Computed values

ZrSnTe<sub>4</sub> (P-3m1), bismuth replacing tin (Bi<sub>Sn</sub>), substituted fraction x = 1/4 | MACE-MPA-0 (machine-learned potential) (remark: doubtful: it includes the strain energy of another functional's geometry) | substitution energy: 0.1 eV
nickel, (001) face, 5.2 Å thick film | PBE | density of states within about 0.2 eV of the Fermi level: 1.585 states/eV per atom | spin polarisation near the Fermi level: -78.02 % | largest spin moment on one atom: 0.782 μB
SrCaAsI (Pmm2), neutral strontium-site vacancy (V<sub>Sr</sub>), calculated in a cell of 32 atoms | PBE0@PBE | calculated widest gap near the Fermi level: 2.023 eV | calculated gap between filled and empty levels: 2.023 eV
CaMn<sub>2</sub>Sb<sub>2</sub> (P-3m1), (0001) biaxial strain ε<sub>∥</sub> = -2.4%, ordered-cell indexing | r2SCAN | largest spin moment on one atom: 4.002 μB; vs observed: CaMn2Sb2 (P-3m1): ordered moment = 3.38 μB (for Mn, by neutron diffraction, on a powder, where another study found 2.8 μB)
WC-type niobium(III) nitride, (11-20) face, 5.9 Å thick film | r²SCAN+rVV10 | work function: 4.2 eV; vs observed: NbN (phase not stated): work function = 3.92 eV
alpha-zirconium monosilicide (Pnma), (100) face, 7.0 Å thick film | PBE | work function: 2.7 eV
Ga<sub>2</sub>AlNP<sub>2</sub> (Imm2), (100) face, 7.3 Å thick film | WC | electron affinity: 4.7 eV
ZrTiN<sub>2</sub> (P4/mmm), neutral zirconium-site vacancy (V<sub>Zr</sub>), supercell size: 32 atoms, reference: pure elements | r2SCAN (remark: doubtful: it includes the strain energy of another functional's geometry) | formation energy: 3.7 eV
sillimanite (Al<sub>2</sub>SiO<sub>5</sub>), neutral oxygen-site vacancy (V<sub>O</sub>) (next to 3 Al), calculated in a cell of 32 atoms | r2SCAN | mean outward shift of the defect site's first shell of neighbours: -0.085 Å | largest shift of a host atom: 0.262 Å
ZrO2 (Pca21), (100) surface, 10.5 Å film | PBEsol | mean distance to the nearest neighbour: 2.029 Å | distance between the film's outermost nuclei: 9.796 Å | shortest distance between two atoms: 2.019 Å
cubic gallium mononitride, (110) face, 20.7 Å thick film | PBE | electron affinity: 4.0 eV; vs observed: GaN (P63mc): electron affinity = 4.1 eV
SrPbTi<sub>2</sub>O<sub>6</sub> (P4mm), chlorine replacing oxygen (Cl<sub>O</sub>) (4-fold site), 8.33% Cl doping | PBEsol | lattice constant a: 5.509 Å | lattice constant c: 4.402 Å | mean distance from the doped site to its nearest neighbour: 2.375 Å | change in volume per atom: 10.19 %